DFT (PBEsol) predicts that Sr3As2 [Immm] has a mass density of 3.513 g/cm3, an avg. NN distance rNN of 3.083 Å, a lattice parameter a of 4.554 Å, a lattice constant b of 5.973 Å, a unit cell dimension c of 14.35 Å and a shortest Sr nearest-neighbor distance of 3.073 Å.

r2SCAN+D3(BJ) predicts that PtNO2F6 [Cmmm] has an atomic volume of 12.4 Å³ per atom.

DFT (PBEsol) predicts that ZrMn2 Laves phase (spin-polarized, FM) has a total magnetic moment per atom of 0.34 μ_B/atom.

PET-MAD-S 1.6 (machine-learned potential) predicts that Ti6InBi [Pm-3] has a formation energy of -0.20 eV per atom.

MS0 gives Ti4Pt2In5 [P2/m] (with the lattice vectors of Hf4Pt2In5) a D(E) averaged from about 0.4 eV below to about 0.4 eV above EF of 0.744 states/eV per atom.

GW (G0W0 from PBEsol) predicts that Ba3P2O2Se6 [P-3m1] (with the lattice vectors of Ba3P2O2S6) has a calculated bandgap of 1.95 eV.

DFT (PBEsol) gives Cu2CoGaSe4 [Fmm2] (FM configuration) a total magnetic moment per atom of 0.30 μ_B/atom.

As measured, unstrained CO2 (Pa-3) has a volume of 14.82 Å³/atom (150 K, diffraction). rVV10 predicts that CO2-III ((010) biaxial strain, ε = +0.75%) has an atomic volume of 14.1 Å³ per atom.

hybrid DFT (HSE06) gives Cu3P [Pm-3m] a calculated min. direct gap of 1.442 eV and a reciprocal of the direction-averaged inverse hole effective mass of 0.707 m_e.

DFT (PBEsol) predicts that CsLiHgTe2 [I-4m2] has a reciprocal of the direction-averaged inverse hole effective mass of 0.243 m_e, a GH of 11.96 GPa, a polycrystalline Young's modulus (Hill) of 30.08 GPa, a C11 of 45.71 GPa and a C12 of 7.90 GPa.

rMS-RPBEl gives CdSn4Se5 [I4/m] (remark: doubtful: the cells may differ in a second way, such as a distortion that only some of them made, so their differences needn't come from the stated change) an atomic volume of 26.8 Å³ per atom.

PET-OMat-S (machine-learned potential) gives Pt3CoGe4 [Pm] a GH of 52.22 GPa, a polycrystalline Young's modulus (Hill) of 139.4 GPa, a polycrystalline Poisson's ratio ν (Hill average) of 0.335, a polycrystalline longitudinal elastic wave velocity vl of 4.157 km/s, a vt (polycrystal) of 2.071 km/s and a Debye temperature (elastic) of 274.9 K.